## Pd2Pt2P in Ccc2
DFT-r2SCAN results
enthalpy of formation: -0.35 eV/atom

## Ca2AgZn3Al4 in P-4m2
DFT-r2SCAN results
Drude plasma frequency: 5.87 eV
Fermi velocity vF (rms): 8.42 ×10⁵ m/s
ρ0λ product: 12.4 ×10⁻¹⁶ Ω m²
lowest free-carrier plasma energy: 5.42 eV
max. plasma freq.: 6.09 eV
ρ × λ (best axis): 11.3 ×10⁻¹⁶ Ω m²

## VTe in P4/nmm
r²SCAN+rVV10 results
unsigned on-site spin magnetic moment (V, w/ SOC): 1.74 μ_B

## Sc2MgTiO in P4/mmm
DFT-r2SCAN results
enthalpy of formation: -1.22 eV/atom

## Bi2Pd2O7 in Fd-3m
DFT-r2SCAN results
m*_DOS (electrons): 9.4 m_0
NC (300 K): 7.3e+20 cm⁻³
energy distance from the lowest conduction band to the next: 0.00 eV
effective mass of a hole (m*h): 3.2 m_0
density-of-states mass md* for holes: 6.5 m_0
VB effective density of states at room temperature: 4.2e+20 cm⁻³

## Tl2MnHf2Se6 in C2/m
r²SCAN+rVV10 results
hole eff. mass (10° from [101]): 0.28 m_0
hole effective mass at 20 degrees from the crystallographic a direction: 1.5 m_0
m*h,b: 3.0 m_0

## Ca3Au4Zn4 in Immm
DFT-r2SCAN results
worst-axis ρ0λ: 20.7 ×10⁻¹⁶ Ω m²

## Cs2CaCuCl6 in I4/mmm
r²SCAN+rVV10 results
distance between the nearest copper and chlorine atoms: 2.27 Å
distance between the nearest calcium and chlorine atoms: 2.68 Å
distance between the nearest cesium and chlorine atoms: 3.62 Å

## Tl2Ac2US6 in C2/m
r²SCAN+rVV10 results
cell volume per atom: 31.7 Å³ per atom

## Sr3TiVO7 in I4mm
r²SCAN+U results
number of electrons in occupied 3d states per Ti atom: 1.9
Ti 3d-band center vs. VBM (occupied states): -5.02 eV
number of electrons in occupied 3d states per V atom: 2.9
V 3d-band center vs. VBM (occupied states): -4.10 eV
number of electrons in occupied 2p states per O atom: 5.1
O 2p-band center vs. VBM (occupied states): -3.84 eV

## Y6PtSe3S2 in C2/m
DFT-r2SCAN results
bulk elastic modulus: 80 GPa

## FeAu4 in I4/m
r²SCAN with spin–orbit coupling results
magneto-crystalline anisotropy energy density K_MCA: 0.77 MJ/m³
anisotropy energy E_ani: 0.40 meV per magnetic atom

## Tm3Au3Sb4 in I-43d
DFT-r2SCAN results
enthalpy of formation: -0.88 eV/atom

## ordered CsI0.2Br0.8 in Immm
DFT-r2SCAN results
r2SCAN band gap before spin-orbit correction: 4.54 eV

## Hf2Au3 in P4/nmm
DFT-r2SCAN results
hafnium 5d density of states at the Fermi energy per eV per hafnium atom: 0.49
gold 5d density of states at the Fermi energy per eV per gold atom: 0.046

## C4H14N2O11S2U in C2/c
r²SCAN with spin–orbit coupling results
valence-band spin-splitting energy: 0.00 meV
spin-splitting coefficient αVB: 0.00 eV Å
conduction-band spin splitting: 0.00 meV
spin-splitting parameter α of the conduction band: 0.00 eV Å

## Sc4GePSe2 in P2/m
DFT-r2SCAN results
optical dielectric constant (real part, 633 nm): 6.3
imaginary relative permittivity (2nk) at 633 nm: 12

## VFe3Si4 in R3
DFT-r2SCAN results
enthalpy of formation: -0.27 eV/atom

## Y2ZrSe5 in Pnma
DFT-r2SCAN results
E(VB) − E(VB−1): 0.12 eV

## C in P6/mmm
r²SCAN+rVV10 results
mean Bader effective charge QB of C: 0.00 e

## SrPd3Ge2 in Imma
DFT-r2SCAN results
unscreened Drude ħω_p: 3.40 eV
smallest principal Drude plasma energy ħω_p: 2.87 eV
lowest plasmon energy: 13.42 eV
total solar absorptance of an opaque surface: 46 %
T_lum (film thickness 10 nm): 28 %
width of the photon-energy range with hyperbolic dispersion: 0.00 eV

## ZnC2O4·4H2O in P3121
r²SCAN+rVV10 results
cell volume per atom: 9.3 Å³ per atom
expt.: volume 10.13 Å³/atom (173 K, diffraction)

## Ba2Sc2Mg15 in R-3m
DFT-r2SCAN results
DOS at EF: 0.63 per eV per atom

## Mg6Pt2Ga in Immm
DFT-r2SCAN results
number of electrons in occupied 5d states per Pt atom: 9.5
occupied Pt 5d band center relative to the Fermi level: -3.57 eV
number of electrons in occupied 4s states per Ga atom: 1.6
occupied Ga 4s band center relative to the Fermi level: -6.51 eV
number of electrons in occupied 4p states per Ga atom: 3.4
occupied Ga 4p band center relative to the Fermi level: -2.76 eV

## ZrTaCr in Imma
DFT-r2SCAN results
largest sphere-integrated spin magnetic moment: 2.41 μ_B
average spin splitting within 1 eV below the valence band maximum: 0.159 eV
average spin splitting within 1 eV above the conduction band minimum: 0.14 eV
highest degree of spin polarisation of an electric current: 27 %
stabilization energy of the best altermagnetic state over the best competing magnetic state: 20 meV per magnetic atom

## AgInPoSe in I212121
r²SCAN+rVV10 results
cell volume per atom: 31.5 Å³ per atom

## KTl2SbF6 in P21/c
DFT-r2SCAN results
number of electrons in occupied 3p states per K atom: 6.0
K 3p-band center vs. VBM (occupied states): -11.99 eV
number of electrons in occupied 6s states per Tl atom: 1.9
Tl 6s-band center vs. VBM (occupied states): -3.49 eV
number of electrons in occupied 6p states per Tl atom: 0.4
Tl 6p-band center vs. VBM (occupied states): -3.92 eV

## CeCdAsN in P4/nmm
DFT-r2SCAN results
distance between the nearest cerium and nitrogen atoms: 2.32 Å
distance between the nearest cadmium and arsenic atoms: 2.76 Å

## LiAgUTe3 in Cmcm
r²SCAN+rVV10 results
electron effective mass m*: 2.20 m_0

## GdIrH6 in R-3m
DFT-r2SCAN results
magnetic moment: 0.00 μB per atom

## Ra2CaReO6 in Fm-3m
DFT-r2SCAN results
optical dielectric constant (real part, 633 nm): 4.3
imaginary relative permittivity (2nk) at 633 nm: 0.02

## W10Si3B3 in Fmm2
DFT-r2SCAN results
enthalpy of formation: -0.18 eV/atom